Computed values

At the LDA level, Al3B5N8 [Pmm2] (at 2 GPa) (remark: doubtful) shows a hole mass (harmonic mean over directions) of 1.234 m_e.

According to PET-OMat-S (machine-learned potential), SnSi9C2 [Cm] has a formation energy of 0.23 eV per atom.

According to GGA-PBEsol, monoclinic ordered Sn₀.₁₂₅Ge₀.₈₇₅ [#8] has a shortest distance from Sn to its first shell of neighbours of 2.586 Å and a longest distance from Sn to its first shell of neighbours of 2.629 Å.

According to GGA-PBE, trigonal ordered WS₁.₅Te₀.₅ [#156] (remark: doubtful: it includes the strain energy of another functional's geometry) has a formation energy of -0.58 eV per atom.

At the GFN1-xTB (tight binding) level, In4Ga3ScN8 [Pm] shows a shear modulus (Hill average) of 30.18 GPa and a Young's modulus (Hill average) of 81.17 GPa.

According to PBE+D3(BJ), rhombohedral ordered In₀.₅Ga₀.₅P₀.₅Sb₀.₅ [#160] has a shear modulus (Hill average) of 30.24 GPa, a Young's modulus (Hill average) of 77.09 GPa, an elastic constant C11 of 104.2 GPa, an elastic constant C12 of 36.92 GPa, an elastic constant C13 of 29.19 GPa and an elastic constant C33 of 114.3 GPa.

According to SevenNet-l3i5+D3(BJ) (machine-learned potential), trigonal copper scandium gallium oxide (Cu₂ScGaO₄) [#164] has a lowest optical phonon at the zone centre (negative if imaginary) of 49.20 cm⁻¹.

At the SevenNet-0 (machine-learned potential) level, alpha-quartz GeO₂ (uniaxial [1-100] strain of +1.5%) shows an energy relative to the unstrained cell of 0.468 meV/atom and a uniaxial stress, positive in tension of 0.695 GPa.

At the GFN1-xTB (tight binding) level, hexagonal ordered Si₀.₅Ge₀.₅ [#187] (biaxially strained by -1% in the (10-10) plane) (remark: without LO-TO splitting) shows a highest zone-center phonon frequency of 394 cm⁻¹. In the lab, Si0.5Ge0.5 (diamond-type random alloy, Fd-3m) shows a highest zone-centre phonon of 490 cm⁻¹ (film, 300 K, Raman scattering).

At the HSE06@PBE level, orthorhombic Pb₄Sn₂P₂O₁₃ [#44] shows a calculated smallest direct gap of 2.905 eV.

According to GGA-PBEsol, orthorhombic ordered Hf₀.₂₅Ti₀.₇₅Si [#31] (biaxially strained by -1% in the (001) plane) (remark: doubtful: the average over energy may be far from the value at the Fermi level itself, and can even change the other way) has a density of states within about 0.4 eV of the Fermi level of 0.351 states/eV per atom.

According to mBJ, tetragonal SrPbTiSnO₆ [#131] (remark: doubtful) has a hole mass (harmonic mean over directions) of 1.849 m_e.

According to r²SCAN, orthorhombic ordered Sn₀.₅Ge₀.₅O₂ [#65] (uniaxial [010] strain of +1.5%) has an energy relative to the unstrained cell of 2.971 meV/atom and a uniaxial stress, positive in tension of 6.297 GPa.

At the HSE06@PBE level, monoclinic magnesium tin oxide (MgSn₅O₆) [#6] (at 5 GPa) shows a calculated smallest direct gap of 1.527 eV.

At the GGA-PBEsol level, PdNi2 [C2/c] (-0.8% biaxial strain in the (010) plane) shows a net magnetic moment of 0.58 μB per atom.

At the GGA-PBE level, open-framework Si (Si24) (ε_biax = -2.25% in the (001) plane, all other strains zero) shows a mean distance to the nearest neighbour of 2.313 Å, a shortest distance from Si to its first shell of neighbours of 2.306 Å and a longest distance from Si to its first shell of neighbours of 2.381 Å.

According to LDA, trigonal Ca₂PCl [#156] (remark: doubtful) has a hole mass (harmonic mean over directions) of 1.144 m_e.

According to GGA-PBE, rhombohedral TiSiC₂ [#160] has a mean electron effective mass of 0.79 electron masses.

According to LDA, TaVS5 [Pmm2] (at 9 GPa) has a volume of 18.4 Å³ per atom.

At the GGA-PBE level, MoN [P63mc] shows a lowest optical phonon at the zone centre (negative if imaginary) of 94.49 cm⁻¹.

According to GGA-PBE, Nd4FeHg [F-43m] has a lattice constant a of 13.82 Å.

At the PET-MAD-S 1.6 (machine-learned potential) level, orthorhombic In₃PAs₂ [#20] shows a formation energy of -0.38 eV per atom.

At the r²SCAN level, L12 Ni3Mn [Pm-3m] shows an elastic constant C44 of 143.1 GPa, a largest spin moment on one atom of 3.617 μB, a Poisson's ratio (Hill average) of 0.280, a longitudinal speed of sound in a polycrystal of 6.095 km/s, a transverse speed of sound in a polycrystal of 3.368 km/s and an elastic Debye temperature of 499.7 K. Experiment gives it an ordered moment of 3.2 μB (for Mn, ordered alloy).

According to MACE-MPA-0 (machine-learned potential), a sheet of WSeTe (+1.2% biaxial strain in its plane) has an energy relative to the unstrained cell of 4.250 meV/atom and a mean in-plane stress, positive in tension of 1.636 N/m.

At the MACE-MPA-0 (machine-learned potential) level, tetragonal intermetallic AlNiCu [#107] shows a lowest optical phonon at the zone centre (negative if imaginary) of 187.3 cm⁻¹.

According to r2SCAN+D3(BJ), Mg2SbTe2 [P63/mmc] has a lattice constant a of 4.442 Å, a lattice constant c of 16.35 Å, a density of 5.057 g/cm³ and a mean distance to the nearest neighbour of 2.865 Å.

According to PBE+rVV10L, orthorhombic vanadium niobium oxide (VNbO₄) [#65] (biaxially strained by +2% in the (010) plane) has a density of states within about 0.2 eV of the Fermi level of 0.569 states/eV per atom, a spin polarisation near the Fermi level of 84.77 % and a largest spin moment on one atom of 1.548 μB.

At the PBE0 level, NaBiZrTiO6 [Cm] shows a calculated band gap of 5.12 eV.

According to SCAN, trigonal lanthanum aluminum oxide (LaAlO₃) [#156] (remark: doubtful: it includes the strain energy of another functional's geometry) has a formation energy of -2.98 eV per atom. Experimentally, La2Al2O6 (R-3c) has a formation enthalpy of -3588 kJ/mol (298 K).

According to PBE+rVV10L, NaAgI2O6 [Pc] (remark: doubtful) has a hole mass (harmonic mean over directions) of 4.029 m_e.

According to GGA-PBEsol, LiAgSe [P4/nmm] (+2% biaxial strain in the (001) plane, other dimensions held) has an energy relative to the unstrained cell of 4.822 meV/atom and a mean in-plane stress, positive in tension of 2.212 GPa.

According to r²SCAN, triclinic calcium hafnium nitride (Ca₄HfN₄) [#2] (biaxially strained by -1% in the (100) plane) has a lattice constant a of 6.127 Å, a lattice constant b of 6.048 Å, a lattice constant c of 9.175 Å, a density of 4.372 g/cm³, a mean distance to the nearest neighbour of 2.219 Å and a shortest distance from N to its first shell of neighbours of 2.036 Å.